| crystal | space group | case | theory | remark | result | experiment |
|---|---|---|---|---|---|---|
| Cd3In | Pm-3m | - | RPBE | the lattice has imaginary phonons at 295 K in one or more functionals | lattice constant a 4.6798 Å | - |
| rutile-type TiO$_{2}$ with 1 Al and 1 Ta substituted on the Ti sublattice per 8-formula-unit cell | - | epitaxial (001) film at a biaxial strain of 0%, most stable of the arrangements tested, Cm phase, in the ideal rutile frame with a ≤ b | r2SCAN+rVV10 | not checked against measurements | lattice constant a 4.580 Å; lattice constant b 4.580 Å; lattice constant c 2.957 Å; volume per formula unit 31.02 Å³; largest deviation of a cell angle from 90° 0.3 degrees | - |
| C | Fd-3m | under a constant hydrostatic pressure of 8 GPa | RPBE | - | lattice constant a 3.566 Å | C (diamond, Fd-3m) at ambient pressure: a = 3.57 Å |
| Hf-doped wurtzite AlN with Hf on 6.25% of cation sites and charge-compensating vacancies on 2.08% of cation sites | - | (0001) film, ε$_{xx}$ = ε$_{yy}$ = +2%, single SQS cell (Al$_{44}$Hf$_{3}$N$_{48}$) | r2SCAN+rVV10 | not checked against measurements | lattice constant a 3.201 Å; lattice constant c 4.922 Å | - |